DFT results

| Compound | Symmetry | Case | Theory | Remark | Result | expt. |
|---|---|---|---|---|---|---|
| Ga2In6As7N | Pm, #6 | - | PET-MAD-S 1.6 (machine-learned potential) | doubtful: the cell and its end members may not have kept one structure | mixing enthalpy with respect to Pm In3GaN4 and Pm In3GaAs4 108.3 meV/atom | - |
| CsCNO | Pnma, #62 | (001)-oriented surface, 11.2 Å thick film | PBEsol | - | CBM depth below vacuum 1.2 eV | - |
| ordered W0.5Mo0.5Si2 | C2/m, #12 | (100)-oriented surface, 11.8 Å thick film | PBE | - | near-Fermi-level density of states (DOS, window half-width ≈ 0.2 eV) 0.433 states/eV per atom | - |
| Sb4SeTe5 | P-1 | Bi substituting for Sb (next to 2 Se and 4 Te), 1 in 12 | r²SCAN | - | substitutional energy -0.4 eV | - |
| ordered In0.5Al0.5P0.5As0.5 | P3m1, #156 | (11-20)-oriented surface, 8.2 Å thick film | HSE06@PBE | - | CBM depth below vacuum 3.6 eV | - |
| Ni3Pd3Mn2 | P-4m2, #115 | - | PBE | - | a-axis lattice constant 3.750 Å; unit-cell edge length c 7.575 Å | - |
| Cu | Fm-3m, #225 | (110)-oriented surface, 6.3 Å thick film | LDA | - | work function 4.7 eV | work function = 4.5 eV (single crystal, (110) face, angle-resolved photoemission) |
| Sc2Ge2S5 | P-3m1 | As substituting for S (next to 3 Ge and 3 Sc), 1 in 20 | LDA | doubtful: it includes the strain energy of another functional's geometry | substitutional energy 1.5 eV | - |
| zinc-blende InSb | - | As incorporated on the Sb sublattice (As_{Sb}), 1 in every 16 substituted | PBEsol | - | substitutional energy -0.1 eV | - |
| zinc-blende Si0.5Ge0.5 | F-43m, #216 | (110)-oriented surface, slab thickness 7.9 Å, H-passivated | revPBE | - | ionisation energy 4.5 eV | - |
| Cd2ZnS2Se | P3m1 | (11-20) surface, 4.1 Å film | PBE | - | surface energy per unit area 0.3 J m⁻² | - |
| InCsO2 | P63/mmc, #194 | (11-20)-oriented surface, 3.4 Å thick film | PBEsol | - | calculated bandgap energy 2.3 eV | - |
| Nb2O5 | Cm | - | PBEsol | - | atomic volume 13 Å3/atom | Nb2O5 (C2/c): volume = 11.91 Å³/atom (diffraction) |
| SnGe | Imm2 | As substituting for Ge (site 2 of 5), 20% As | r²SCAN | - | near-Fermi-level density of states (DOS, window half-width ≈ 0.4 eV) 0.259 states/eV per atom | - |
| ZnPb | Pm-3m | (110) surface, 7.8 Å film | WC | - | work function 3.8 eV | - |
| half-Heusler NiScSb | - | neutral Sb-on-Sc antisite (Sb_{Sc}), 48-site supercell, all Δμ = 0 relative to the elemental phases | LDA | doubtful: it includes the strain energy of another functional's geometry | E_f 3.1 eV | - |